Simulation summary

Formula & Symmetry & System & Method & Remark & Result & experimental value \\
\hline
SnMgCSe & No. 25 & - & r²SCAN & - & calculated density 4.677 g/cc; mean nearest-neighbour distance 2.272 Å & - \\
CdGa2Te4 & P-42m & - & GGA-PBEsol & - & average volume per atom 32 A^3/atom & CdGa2Te4 (I-4): volume = 31.32 Å³/atom (diffraction) \\
C5H11NO2 & No. 14 & under 2 GPa & MACE-MPA-0+D3(BJ) (machine-learned potential) & - & lowest zone-center optical phonon frequency (negative if imaginary) 35.00 cm-1 & - \\
Sc2ZnSb4 & P-4m2 & - & MS0 & - & E_form -0.5 eV per atom & - \\
WMoSe4 & Pm & - & GFN1-xTB (tight binding) & doubtful: it relaxed to a cell whose proportions differ from the given one's by over 8% & total energy minus that of the P-6m2 configuration in which 0% of pairs are unlike 4.843 meV per atom & - \\
Li4OBr2 & No. 139 & (110) biaxial strain, ε∥ = +2%, ε⊥ = 0 & r2SCANh & - & calculated minimum vertical band gap 6.159 eV & - \\
Ni3W & No. 59 & - & r²SCAN & - & density of electronic states g(E) within roughly 0.4 eV on either side of the Fermi level 0.645 states/eV per atom; GH 106.0 GPa; Hill-averaged Young's modulus 281.5 GPa; ν (Hill average) 0.328; isotropic aggregate VP 5.661 km s⁻¹; transverse sound velocity vt of the polycrystalline aggregate 2.865 km s⁻¹ & - \\
AgCuAl2S4 & I-42m & +1% biaxial strain in the (001) plane & r²SCAN & - & directionally averaged hole effective mass (harmonic mean) 0.708 m_0; energy relative to the unstrained structure 1.079 meV per atom; mean biaxial stress (tension positive) 0.909 GPa & - \\
AlNi5Fe & No. 123 & - & GGA-PBEsol & not the ground state & isotropic aggregate VP 5.792 km s⁻¹; transverse sound velocity vt of the polycrystalline aggregate 2.908 km s⁻¹; θD from elastic constants 427.5 K & - \\
stannite SnHgCu2Te4 & - & +3% (100) biaxial strain & optPBE-vdW & - & energy relative to the unstrained structure 7.506 meV per atom; mean biaxial stress (tension positive) 1.243 GPa & - \\
WS2 & Pa-3 & - & revTPSS & - & calculated Eg 0.0 eV & WS2 (phase not stated): band gap = 1.35 eV (indirect, n-type) \\
Co3PdB2 & No. 42 & - & SOGGA & - & density of electronic states g(E) within roughly 0.2 eV on either side of the Fermi level 1.229 states/eV per atom; spin polarization near EF -60.30 %; largest atomic spin magnetic moment 1.076 μ_B & - \\
Ba2RuHgN & P4/mmm & - & r²SCAN & - & average volume per atom 26 A^3/atom & - \\
C6H4FNO & P21 & - & CAM-B3LYP & - & calculated minimum vertical band gap 5.584 eV & - \\
Ca4Zn2Al & R-3m & - & AM05 & doubtful: it includes the strain energy of another functional's geometry & E_form -0.1 eV per atom & - \\
Zr3TiSe8 & Imm2 & - & HSE & - & calculated Eg 0.5 eV & - \\
RuEuAs & No. 129 & - & HSE06+D3(BJ) & - & calculated Eg 0.0 eV & - \\
InGe2Te3 & Immm & -1.5% biaxial strain in the (001) plane & r²SCAN & - & longest Ge–X distance (X = first-shell neighbor) 3.066 Å; strain component in the direction normal to (001) 1.536 % & - \\
Ga5Fe2Ti & No. 139 & - & GGA-PBEsol & - & E_form -0.3 eV per atom & - \\
K2CdGeTe4 & I-42m & - & HSE & - & calculated minimum vertical band gap 1.499 eV; directionally averaged hole effective mass (harmonic mean) 0.647 m_0 & - \\
PdNiBa2O6 & No. 146 & - & PET-OMat-S (machine-learned potential) & - & average volume per atom 15 A^3/atom & - \\
Pt2GeSi2 & No. 194 & - & LDA & - & average volume per atom 16 A^3/atom & - \\
Zn3Pt2Y & No. 191 & - & PET-OMat-S (machine-learned potential) & - & bulk modulus 118 GPa & - \\
CBrN & Pmmn & at 1.5 GPa & PET-OMat-S+D3(BJ) (machine-learned potential) & - & lowest zone-center optical phonon frequency (negative if imaginary) 62.48 cm-1 & - \\